Computed values

Ba2SrTa2O5N2 (space group I4/mmm) by DFT-HSE06 => calculated energy band gap 2.2 eV
orthorhombic SrIrO3 (space group Pnma) by DFT-HSE06 => calculated energy band gap 0.0 eV [experimental value: band gap = 0 eV (a metal, no gap)]
triclinic K15In7Ir8O30 (space group P-1) by an optimally tuned hybrid with spin-orbit coupling => calculated energy band gap 3.0 eV
Sr3ZnGaAsO4 (space group P4/nmm) by DFT-r2SCAN => calculated energy band gap 0.6 eV
K3BiO (space group P21/m) by G0W0 with spin-orbit coupling => calculated energy band gap 1.4 eV
monoclinic Ag2ZnGeS4 (space group Pc) by DD-r²SCANH with spin-orbit coupling => calculated energy band gap 2.6 eV [experimental value: Ag2ZnGeS4 (phase not stated): band gap = 2.5 eV (powder)]
triclinic As23Te2S24Br23 (space group P1) by HSE06+D3 => calculated energy band gap 1.7 eV
Cs8Pb7SnO12 (space group P1), start: r²SCAN by GW (G0W0 from r²SCAN) => calculated energy band gap 3.9 eV
zinc-blende magnesium selenide (space group F-43m) by HSEsol => calculated energy band gap 3.5 eV [experimental value: band gap = 4.05 eV (zinc blende, 300 K)]
rhombohedral CaPbAlTaO6 (space group R3) by DFT-HSE06 => calculated energy band gap 4.4 eV
tetragonal Cd2TeSe (space group P-4m2) by DFT-HSE06 => calculated energy band gap 1.3 eV
SrLuMgGa2S6F (space group P312) by DFT-HSE06 => calculated energy band gap 3.5 eV